Calculated properties

We ran PBEsol+D3 on Mg3HgTe4 [P-43m] (at 8 GPa) and found that its lowest Γ-point phonon frequency excluding acoustic modes (imaginary reported as negative) is -40.43 1/cm.

When MoNbGe<sub>4</sub> [C2/m] is calculated with SevenNet-0 (machine-learned potential) (remark: without LO-TO splitting), the top zone-centre optical mode is 199 1/cm.

When Ag<sub>2</sub>Ti [P4/nmm] is calculated with AM05, the electronic density of states near the Fermi level (within about 0.2 eV) is 0.551 states/eV per atom.

We ran M11 on elpasolite caesium silver bismuth bromide and found that its calculated VBM–CBM gap is 6.8 eV. As measured, it has a band gap of 2.19 eV (double perovskite).

When ordered Ba<sub>0.8</sub>Ca<sub>0.2</sub>Te [I4/mmm] is calculated with HSE06, the volume per atom is 42 Å^3/atom.

When ordered SbTeSe<sub>0.5</sub>S<sub>0.5</sub> [P-1] is calculated with PET-OMAD-S+D3(BJ) (machine-learned potential), the formation energy from the elements is -0.2 eV atom⁻¹.

When Al<sub>8</sub>CoFeMn<sub>2</sub> [I4/mmm] is calculated with PBEsol, the formation energy from the elements is -0.3 eV atom⁻¹.

We ran PBEsol on cinnabar cadmium(II) telluride (-1.2% biaxial strain in the (10-10) plane) and found that its volume per atom is 30 Å^3/atom. As measured, unstrained CdTe (F-43m) has a volume of 34.01 Å³/atom (diffraction).